Computed values

Al5Co2 [P6_3/mmc]; r2SCAN meta-GGA; average volume per atom 13.4 A^3/atom; vs expt.: volume = 13.67 Å³/atom (diffraction)
GaAu2BO4 [I-4]; HSE06 hybrid DFT; theoretical band-gap energy 0.42 eV
orthorhombic yttrium chromite; r2SCAN meta-GGA; formation energy -3.21 eV/atom
BaSn3S4 [P21/m], (10-1) surface; r²SCAN+rVV10; surface formation energy 0.42 J/m^2
K-phase YSiO2N [C2/c]; r2SCAN meta-GGA; average volume per atom 13.0 A^3/atom; vs expt.: volume = 12.93 Å³/atom (296 K, diffraction)
LaZrTa3O11 [C2221]; r2SCAN meta-GGA; formation energy -3.39 eV/atom
MnP-type RhSb; r2SCAN meta-GGA; net magnetic moment μ 0.00 μB per atom
BaSi(PO4)2 [C2/m]; r2SCAN meta-GGA; formation energy -2.83 eV/atom
GdTaC2 [R-3m]; r2SCAN meta-GGA; shear modulus μ 156 GPa; modulus of elasticity in tension 376 GPa
Ni9SiSb2 [P4/mmm]; r2SCAN meta-GGA; net magnetic moment μ 0.00 μB per atom
WHfO4 [C2/m]; r2SCAN meta-GGA; shear modulus μ 94 GPa; modulus of elasticity in tension 238 GPa
CoGa2O4 [Fd-3m]; r²SCAN+U; shear modulus μ 81 GPa; modulus of elasticity in tension 214 GPa
GaZr2 [I4/mcm], (101) slab; r2SCAN meta-GGA; surface formation energy 1.80 J/m^2
reedmergnerite (NaSi3BO8); HSE06 hybrid DFT; theoretical band-gap energy 7.27 eV
Zr2NiAl3 [R-3m]; r2SCAN meta-GGA; average volume per atom 16.6 A^3/atom
Sn4Al2Fe3 [Cmcm]; r2SCAN meta-GGA; average volume per atom 17.8 A^3/atom
SbAsSe3 [Pnma]; G0W0 with spin-orbit coupling; theoretical band-gap energy 0.93 eV
cesium magnesium iodide [P6_3/mmc]; r²SCAN+rVV10; compression modulus 15 GPa
Cu3AsSe4 [Pmn2_1], (110) slab; r2SCAN meta-GGA; surface formation energy 0.22 J/m^2
Ga3Ti2Zr3 [P6_3/mcm]; r2SCAN meta-GGA; crystallographic density Dx 6.43 g/cm³; decomposition energy (negative if stable) -8 meV per atom; cohesive energy of the solid 4.96 eV/atom; N(EF) 0.62 per eV per atom
CaPdGe3 [I4mm]; r2SCAN meta-GGA; average volume per atom 19.8 A^3/atom
CrTbSe3 [Pnma]; r²SCAN+rVV10; shear modulus μ 49 GPa; modulus of elasticity in tension 123 GPa
RuCa3O6 [R-3]; r2SCAN meta-GGA; formation energy -2.41 eV/atom
Nb2TiC3 [Immm]; r2SCAN meta-GGA; net magnetic moment μ 0.00 μB per atom
ThCr2Si2-type Co2BaAs2 [I4/mmm]; r2SCAN meta-GGA; max. atomic moment 1.13 μB; μ_0M_s 0.00 T; absolute spin polarisation at the Fermi level 0.00 %; energy change from FM to the most stable non-FM ordering -8 meV per magnetic atom
Al2BeSiN4 [Pc]; diffusion Monte Carlo on cohesion (with LDA's fixed nodes); E_coh (DMC) 5.80 eV/atom
iron monoaluminide [P4/mmm], (101) slab; r2SCAN meta-GGA; surface formation energy 1.80 J/m^2
W3Bi17O34 [P1]; r²SCAN+U+rVV10 (remark: the magnetic order is undecided); max. atomic moment 0.34 μB; μ_0M_s 0.01 T; energy change from FM to the most stable non-FM ordering 0.0 meV per magnetic atom
Co2Ga3 [P-3m1], (01-12) surface; r2SCAN meta-GGA; WF 4.67 eV
NbCoB2 [Pnma]; DFT (PBEsol); net magnetic moment μ 0.00 μB per atom
Fe6AlGe [P4/mmm]; r2SCAN meta-GGA; net magnetic moment μ 1.84 μB per atom
Sn2Al2Co3 [Immm]; r2SCAN meta-GGA; net magnetic moment μ 0.22 μB per atom